Simulation summary

Task: estimate the MACE-MPA-0 (machine-learned potential) result for La2AgSi (Fm-3m) (remark: without LO-TO splitting).
Answer: highest zone-center phonon frequency 162 cm-1

Task: estimate the r2SCAN+D4 result for selenium oxydifluoride (SeOF2) (P2_1/m) (at p = 4 GPa).
Answer: calculated band gap 4.19 eV

Q: What does PBEsol give for Ga6AlBi7 (R3m) (remark: doubtful; metallic, and in good metals electrons carry most of the heat; the lattice part leaves out scattering by electrons, so may be too high)?
A: The mean lattice thermal conductivity at 300 K is 9.694 W/(m K), the lattice thermal conductivity across the c axis at 300 K is 10.02 W/(m K) and the mean lattice thermal conductivity at 300 K with a single isotope of each element is 9.742 W/(m K).

Q: What does PBEsol give for Zr2PdAl3 (R-3m) (+3% strain along the [1-100] axis, no transverse cell relaxation)?
A: The calculated band gap is 0.00 eV.

Q: What does PBEsol give for orthorhombic barium metasilicate?
A: The volume is 15.8 Å³/atom.

Task: estimate the PET-MAD-S 1.6 (machine-learned potential) result for HfSnO4 (P21/m).
Answer: volume 20.3 Å³/atom

Q: What does SOGGA give for LuNi2Si2 (I4/mmm) (+2% strain along the [100] axis, no transverse cell relaxation)?
A: The calculated band gap is 0.00 eV.

When unstrained SiSe2 (phase not stated) is measured, the band gap is 2.4 eV.
Task: estimate the r2SCAN+rVV10 result for silicon(IV) selenide (SiSe2) (Ibam) (with the lattice vectors of SiS2).
Answer: calculated band gap 1.60 eV

Task: estimate the PET-OMAD-S (machine-learned potential) result for Ga2Al2BN5 (R3m).
Answer: bulk modulus 207 GPa

Q: What does HSE06+D3(BJ) give for Cr2CP2 (C2/m) (with the lattice vectors of V2CP2) (remark: without LO-TO splitting)?
A: The highest zone-center phonon frequency is 679 cm-1.

As measured, CdAl2S4 (I-4) has a band gap of 3.94 eV (single crystal, 85 K, transmittance and reflectance).
Task: estimate the HSE06 result for cadmium aluminum sulfide (CdAl2S4) (P-42m).
Answer: calculated smallest direct gap 3.574 eV

Q: What does r²SCAN give for Cs3RbLi2P2 (Pm) (-1.5% uniaxial deformation along [100]) (remark: without LO-TO splitting)?
A: The highest zone-center phonon frequency is 510 cm-1.

Task: estimate the DD-PBE0 result for Sc2Y3AlN6 (Cmmm).
Answer: calculated band gap 0.91 eV

Q: What does r²SCAN give for MgCd4S2Se3 (Imm2) (+3% biaxial (001) strain at constant perpendicular cell length)?
A: The lowest optical phonon at the zone centre (negative if imaginary) is 39.38 cm⁻¹, the mean electronic relative permittivity is 5.694 and the long-wavelength refractive index (mean over directions) is 2.386.

Q: What does r²SCAN give for CaAg4P2 (Cmmm) (+0.8% biaxial strain in the (001) plane)?
A: The lowest optical phonon at the zone centre (negative if imaginary) is 67.32 cm⁻¹.

Task: estimate the PET-OMat-S (machine-learned potential) result for Ni2In (Fd-3m).
Answer: bulk modulus 133 GPa